At the DFT (r2SCAN) level, orthorhombic Li2O2 (dilithium peroxide) in Pnma shows a shear elastic modulus of 49.4 GPa, an E of 123 GPa, a Poisson's ratio ν of 0.25, a ρ of 2.37 g cm⁻³, a modulus of hydrostatic compression of 81.7 GPa and a universal anisotropy factor A_U of 2.5. In the lab, Li2O2 (P63/mmc) shows a density of 2.3 g/cm³ and a bulk modulus of 94.77 GPa (powder, synchrotron XRD in a diamond anvil cell to 57 GPa).
According to DFT (r2SCAN), monoclinic BaCaGaF7 in P2/c has a shear elastic modulus of 28.4 GPa, an E of 74.6 GPa, a Poisson's ratio ν of 0.31, a ρ of 4.54 g cm⁻³, a modulus of hydrostatic compression of 65.9 GPa and a universal anisotropy factor A_U of 0.54.